| compound | space group | case | functional | remark | result | experiment |
|---|---|---|---|---|---|---|
| In₂AlN₃ | Fmm2, orthorhombic | - | DFT-PBEsol | - | lowest Γ-point phonon frequency excluding acoustic modes (imaginary reported as negative) -214.7 cm-1 | - |
| tetragonal BaO2 | I4/mmm | +0.75% uniaxial strain along [001] | r2SCAN+D3(BJ)-ATM | - | strain energy per atom 0.380 meV/atom; uniaxial stress (tension positive) 0.970 GPa | - |
| SrAgTeCl | P4/nmm, tetragonal | - | DFT (r2SCAN) | - | ΔE_f -1.60 eV per atom | - |
| OsGaTl | I4mm | - | PET-OMat-S (machine-learned potential) | - | G_H 39.14 GPa; Young's modulus E in the Hill approximation 101.7 GPa; C11 163.2 GPa; C12 95.94 GPa; C13 37.06 GPa; C33 122.0 GPa | - |
| Cu₂AlSi | Fm3̄m, cubic | - | DFT-PBEsol | - | lowest Γ-point phonon frequency excluding acoustic modes (imaginary reported as negative) 81.77 cm-1 | - |
| ScInN2 | I41/amd | at 5 GPa | DFT-PBEsol | - | lowest Γ-point phonon frequency excluding acoustic modes (imaginary reported as negative) 144.1 cm-1; mean phonon thermal conductivity κ_ph at a temperature of 300 K 15.33 W m-1 K-1; κ_lat ⊥ c at room temperature 15.85 W m-1 K-1; κ_L,c(300 K) 14.28 W m-1 K-1; mean κ_lat of the monoisotopic crystal at room temperature 15.34 W m-1 K-1 | - |
| CoGe | Pnma, orthorhombic | - | DFT (r2SCAN) | - | DOS within ~0.4 eV of E_F 0.742 states/eV per atom | - |
| TiIrZnAl | F4̄3m, cubic | -3% uniaxial strain along [111], other dimensions held | PET-OMat-S (machine-learned potential) | - | strain energy per atom 13.94 meV/atom; uniaxial stress (tension positive) -10.71 GPa | - |
| CdS | P4₂/mnm, tetragonal | -2.4% uniaxial strain along [110] | DFT (r2SCAN) | - | lowest Γ-point phonon frequency excluding acoustic modes (imaginary reported as negative) 12.78 cm-1; average electronic part of the relative permittivity 5.185; long-wavelength refractive index n_∞ averaged over polarisation directions 2.277 | unstrained CdS (wurtzite, P63mc): electronic permittivity = 5.31, refractive index = 2.529 |
| CaNi₂Zn₂ | I4/mmm, tetragonal | - | DFT-PBEsol | - | ΔE_f -0.18 eV per atom | - |
| cubic Si₃N₄ | - | +2.4% uniaxial strain along [001], other dimensions held | DFT (r2SCAN) | - | ⟨d_NN⟩ 1.815 Å; shortest Si–X distance (X in the first shell) 1.789 Å; longest Si–X distance (X = first-shell neighbor) 1.915 Å | - |
| GaAl3Sb3As | Pmm2 | - | SevenNet-l3i5 (machine-learned potential) | - | lowest Γ-point phonon frequency excluding acoustic modes (imaginary reported as negative) 56.80 cm-1 | - |
| CsKScInCl6 | R3 | - | MACE-MPA-0 (machine-learned potential) | - | cell volume per atom 33.5 Å3/atom | - |
| PbSe2 | I4/mcm | at 1.5 GPa | GFN1-xTB (tight binding) | without LO-TO splitting | highest phonon wavenumber at q = 0 (without LO–TO splitting) 305 cm-1 | - |
| fcc Ir | Fm3̄m, cubic | -1.5% uniaxial strain along [111] | DFT (r2SCAN) | - | phonon contribution to the basal-plane electrical resistivity at room temperature 4.529 uOhm cm; phonon contribution to the c-axis resistivity at room temperature 4.567 uOhm cm; λ 0.422; conduction-electron mean free path at room temperature 8.783 nm | unstrained Ir (Fm-3m): electron–phonon coupling constant = 0.33 (by McMillan's formula, from Tc and Debye temperature, assuming mu* = 0.13); unstrained Ir (ccp, Fm-3m): resistivity = 4.71 μΩ cm (273 K); unstrained Ir (fcc, Fm-3m): resistivity = 4.9 μΩ cm |
| TiSn₂S₅Se | P3m1, trigonal | - | r2SCAN+D3(BJ) | - | conduction-band effective mass 0.86 mₑ | - |
| Y2ZnAl3 | P63/mmc | - | DFT-PBEsol | - | C33 124.7 GPa; C44 53.36 GPa; ν (Hill average) 0.220; longitudinal sound velocity v_l (polycrystalline) 5.761 km s⁻¹; v_t (polycrystal) 3.450 km s⁻¹; Debye temperature from elastic wave velocities 422.7 K | - |
| pyrite-type PtSb2 | Pa-3 | -1.5% biaxial strain in the (001) plane | mBEEF | - | calculated bandgap energy 0.00 eV | unstrained PtSb2 (Pa-3): band gap = 0.11 eV (10 K) |
| BaMgAg₂Si | I4̄m2, tetragonal | - | HISS | - | DOS within ~0.2 eV of E_F 0.271 states/eV per atom | - |
| ZnSiO₃ | R3c, rhombohedral | - | r2SCAN+D3(BJ)-ATM | - | static k value 24.8 | - |
| Cd2Zn4SeTe5 | P3m1 | - | DFT-PBEsol | - | calculated lowest direct band-gap energy E_dir 0.293 eV | - |
| BaLaGa₂O₆ | Fm3̄m, cubic | - | DFT-PBEsol | - | bulk modulus B 164 GPa | - |
| Cs₂TeO₄ | I4/mmm, tetragonal | - | SevenNet-l3i5 (machine-learned potential) | doubtful: it relaxed to a cell whose proportions differ from the given one's by over 8% | bulk modulus B 18 GPa | - |
| Y2RuPdZn | Imm2 | - | optB88-vdW | - | DOS within ~0.2 eV of E_F 0.552 states/eV per atom | - |
| Mg₂SnGe₂O₈ | C2/m, monoclinic | - | OFR2 | - | orientationally averaged effective hole mass (harmonic average) 2.839 mₑ | - |
| Nb₂VCuAu | I4mm, tetragonal | - | MGGAC | - | DOS within ~0.4 eV of E_F 0.665 states/eV per atom | - |
| Zr₂Sn | I4/mcm, tetragonal | - | DFT (r2SCAN) | - | density 7.276 g/cm^3; ⟨d_NN⟩ 2.913 Å; lattice constant a 6.931 Å; lattice constant c 5.723 Å; ⟨d⟩ from the Sn site to its 10 NNs 2.974 Å | - |
| CrAu4 | C2/m | - | hybrid DFT (HSE06) | - | calculated bandgap energy 0.00 eV | - |
| SrIrCoB₂ | I4̄m2, tetragonal | - | DFT-PBEsol | - | cell volume per atom 14.7 Å3/atom | - |
| ZrSn₂S₂Se₄ | P3m1, trigonal | +2.4% uniaxial strain along [0001] | rVV10 | - | cell volume per atom 26.2 Å3/atom | - |
| ZrTi₂Pt₃Si₃ | P3m1, trigonal | - | mBJ | - | orientationally averaged effective hole mass (harmonic average) 0.707 mₑ | - |
| 1T-TiTe₂ | P3̄m1, trigonal | +1.5% uniaxial strain along [1-100] | rev-vdW-DF2 | - | lowest Γ-point phonon frequency excluding acoustic modes (imaginary reported as negative) 98.99 cm-1 | - |